{"formula": "Cu2NiSn", "sg": "P4/nmm", "xc": "PET-OMat-S (machine-learned potential)", "ΔEf [eV/atom]": -0.1, "expt.": "Cu2NiSn (alloy, Fm-3m): formation enthalpy = -56.39 kJ/mol (298 K, tin solution drop calorimetry)"}
{"formula": "MoS6TiW", "sg": "P3m1", "xc": "rVV10", "ΔEf [eV/atom]": -1.0}